Simulation summary

## orthorhombic barium peroxide (BaO2) in Cmce, point defect V_{O}⁰ (site 2 of 2), 24-atom supercell
HSE06 hybrid DFT results
theoretical largest Eg near the Fermi energy: 4.340 eV
theoretical energy of the lowest unoccupied state relative to the highest occupied state: 4.340 eV

## triclinic bismuth tantalate, point defect K_{Bi} (site 2 of 2), on 1 of 4 sublattice sites
HSE06 hybrid DFT results
theoretical largest Eg near the Fermi energy: 2.107 eV
theoretical energy of the lowest unoccupied state relative to the highest occupied state: 1.566 eV
measured: undoped BiTaO4 (P-1): band gap 2.77 eV (powder, UV-visible diffuse reflectance)

## triclinic FrSnTe3 in P-1, point defect Pb_{Sn}, on 1 of 6 sublattice sites
HSE06 hybrid DFT results
theoretical largest Eg near the Fermi energy: 1.330 eV
theoretical energy of the lowest unoccupied state relative to the highest occupied state: 1.330 eV

## rhombohedral ordered Mg0.75Zn0.25O in R3m
DFT-LDA results
theoretical largest Eg near the Fermi energy: 2.684 eV
theoretical energy of the lowest unoccupied state relative to the highest occupied state: 2.684 eV

## keatite (silica)
vdW-DF-C09 results
theoretical largest Eg near the Fermi energy: 6.189 eV
theoretical energy of the lowest unoccupied state relative to the highest occupied state: 6.189 eV
measured: SiO2 (amorphous, fused silica): band gap 9.0 eV (298 K)

## monoclinic ordered Mg0.2Cd0.4Zn0.4O in Cm, point defect Ga_{Zn} (site 2 of 2), on 1 of 6 sublattice sites
HSE06 hybrid DFT results
theoretical largest Eg near the Fermi energy: 1.774 eV
theoretical energy of the lowest unoccupied state relative to the highest occupied state: 0.000 eV

## zinc-blende ZnSe in F-43m, Rh substituting for Zn, 1 in 16
r2SCAN meta-GGA results
theoretical largest Eg near the Fermi energy: 0.935 eV
theoretical energy of the lowest unoccupied state relative to the highest occupied state: 0.935 eV
measured: undoped ZnSe (zincblende, F-43m): band gap 2.82 eV (0 K)

## In3Ga4P7 in R3m, neutral Ga-on-P antisite (site 7 of 7), 42-atom cell
MS0 results
remark: doubtful
theoretical largest Eg near the Fermi energy: 0.517 eV

## rhombohedral Ga7N3As4 in R3, point defect P_{N}, on 1 of 6 sublattice sites
HSE06 hybrid DFT results
theoretical largest Eg near the Fermi energy: 1.036 eV
theoretical energy of the lowest unoccupied state relative to the highest occupied state: 1.036 eV

## ordered HfS1.6Se0.4, sheet
TASK results
theoretical largest Eg near the Fermi energy: 2.005 eV
theoretical energy of the lowest unoccupied state relative to the highest occupied state: 2.005 eV

## Mg2C in Fm-3m
DFT-LDA results
remark: doubtful: the pseudopotential, basis or grid may have caused an error
theoretical largest Eg near the Fermi energy: 1.816 eV
theoretical energy of the lowest unoccupied state relative to the highest occupied state: 1.816 eV

## triclinic MnC2N2S2 in P-1
DD-RSH-CAM results
theoretical largest Eg near the Fermi energy: 5.025 eV
theoretical energy of the lowest unoccupied state relative to the highest occupied state: 5.025 eV
largest on-site spin moment: 4.614 μB
measured: MnC2N2S2 (C2/m): band gap 4.2 eV (powder, diffuse reflectance), ordered moment 4.02 μB (for Mn, 1.5 K, neutron powder diffraction)